compound; space group; case; theory; remark; result; expt.
NiSi2 (nickel silicide); Fm-3m, no. 225; uniaxially strained by -1.5% along [001]; PET-OMAD-S (machine-learned potential); -; lowest optical phonon at the zone centre (negative if imaginary) 310.9 cm⁻¹; -
Ru; Fm-3m; -; PBEsol; -; bulk modulus 344 GPa; Ru (P63/mmc): bulk modulus = 320.8 GPa (300 K)
InGaN2 (indium gallium nitride); P4/mmm, no. 123; under 5 GPa pressure; TPSS; doubtful; density of states within about 0.2 eV of the Fermi level 0.087 states/eV per atom; -
In2SeS; -; two-dimensional structure; PBE; -; "lattice constant a 3.988 Å; mean distance to the nearest neighbour 2.611 Å; height between the outermost atoms 5.274 Å; shortest distance from In to its first shell of neighbours 2.567 Å; longest distance from In to its first shell of neighbours 2.817 Å"; -
L10 NiFe; -; -; r2SCAN; -; magnetic moment 1.71 μB/atom; NiFe (alloy, Fm-3m): saturation moment per atom = 1.64 μB (magnetic induction)
Cd2Mn3O8 (cadmium manganese oxide); C2/m, no. 12; using the Zn2Mn3O8 cell parameters; PBEsol; -; "mean distance to the nearest neighbour 1.875 Å; mean distance from the Cd site to its 5 nearest neighbours 2.147 Å"; -
Co2Si; P63/mmc; -; LDA; -; volume 10.1 Å³/atom; Co2Si (Pnma): volume = 10.89 Å³/atom (diffraction)
Bi2Te2Se; -; two-dimensional structure, strained +2.4% along both in-plane axes; PBEsol; -; lowest optical phonon at the zone centre (negative if imaginary) 34.79 cm⁻¹; -
Fe2Co2PtNi3 intermetallic; P4mm, no. 99; -; MACE-MPA-0 (machine-learned potential); -; bulk modulus 196 GPa; -
CsMn2P2 (cesium manganese phosphide); I4/mmm, no. 139; -; PET-OMat-S (machine-learned potential); without LO-TO splitting; highest zone-center phonon 365 cm-1; -
Mg5HgS3Te3; P3m1, no. 156; -; PET-MAD-S 1.6 (machine-learned potential); -; "elastic constant C44 13.17 GPa; Poisson's ratio (Hill average) 0.335; longitudinal speed of sound in a polycrystal 4.089 km/s; transverse speed of sound in a polycrystal 2.038 km/s; elastic Debye temperature 223.1 K"; -
Ge4SeTe3; P4/mmm; -; LAK; doubtful: it includes the strain energy of another functional's geometry; formation energy 0.13 eV/atom; -
Ga4PAs3; Amm2; -; GFN1-xTB (tight binding); without LO-TO splitting; highest zone-center phonon 293 cm-1; -
PbCaZr2O6 (lead calcium zirconium oxide); I-42m, no. 121; -; PBEsol; -; calculated smallest direct gap 3.304 eV; -
Li2CdSn intermetallic; Fm-3m, no. 225; -; revPBE; -; lowest optical phonon at the zone centre (negative if imaginary) 72.98 cm⁻¹; -
B2 YMg; Pm-3m, no. 221; -; PBEsol; -; "density 3.547 g/cm³; mean distance to the nearest neighbour 3.253 Å; lattice constant a 3.756 Å; mean distance from the Mg site to its 8 nearest neighbours 3.253 Å"; a = 3.76 Å (CsCl type)
In4GaAs2Sb3; R3m, no. 160; -; HSEsol; -; calculated band gap 0.00 eV; -
KTiZr2O6 (potassium titanium zirconium oxide); P4/mmm, no. 123; -; MACE-MPA-0 (machine-learned potential); -; volume 14.2 Å³/atom; -
Cs4As3Cl3; Cm, no. 8; -; PBEsol; -; electron effective mass 2.77 m_e; -
LaLuGeI2; -; two-dimensional structure; HSE03; -; calculated band gap 0.53 eV; -
Sc2O3 (scandium oxide); R-3c, no. 167; under 15 GPa pressure; MACE-MPA-0 (machine-learned potential); -; volume 11.0 Å³/atom; Sc2O3 (Ia-3) at ambient pressure: volume = 11.92 Å³/atom (diffraction)
Tl2Ga2Se3Te; P3m1; -; PBE+D3(BJ); -; volume 28.6 Å³/atom; -
Sn3HfO8 (tin hafnium oxide); Cmmm, no. 65; -; PBE; -; "density 7.243 g/cm³; mean distance to the nearest neighbour 2.091 Å; lattice constant a 6.836 Å; lattice constant b 6.856 Å; lattice constant c 6.482 Å; mean distance from the Hf site to its 6 nearest neighbours 2.091 Å"; -
WSSe; P-3m1, no. 164; uniaxially strained by +0.75% along [11-20]; CHGNet 0.3.0+D3(BJ) (machine-learned potential); -; volume 18.8 Å³/atom; -
W6CoPt intermetallic; P4/mmm, no. 123; -; r2SCAN; -; magnetic moment 0.15 μB/atom; -
Mg3ZnO4; P4/mmm; -2.4% uniaxial strain along [001]; PET-OMat-S (machine-learned potential); -; volume 9.7 Å³/atom; -
WMoS3Se; -; two-dimensional structure; HSE06; -; calculated smallest direct gap 2.154 eV; -
CrCo2 intermetallic; I4/mmm, no. 139; -; PBEsol; -; "density 9.159 g/cm³; mean distance to the nearest neighbour 2.436 Å; lattice constant a 2.442 Å; lattice constant c 10.33 Å; mean distance from the Co site to its 8 nearest neighbours 2.439 Å"; -
ZnSe2 (zinc selenide); P6_3/mmc, no. 194; -; PBE+D3(BJ); -; volume 20.1 Å³/atom; -
PdPtSe2 (palladium platinum selenide); P-3m1, no. 164; -; MACE-MPA-0 (machine-learned potential); without LO-TO splitting; highest zone-center phonon 153 cm-1; -
MoN (molybdenum nitride); P6_3/mmc, no. 194; biaxially strained by +1.6% in the (10-10) plane; PBE; -; calculated band gap 0.00 eV; unstrained MoN (P63mc): band gap = 0 eV (a metal, no gap)
Y2InGaO6 (yttrium indium gallium oxide); R3, no. 146; -; MACE-MPA-0+D3(BJ) (machine-learned potential); without LO-TO splitting; highest zone-center phonon 598 cm-1; -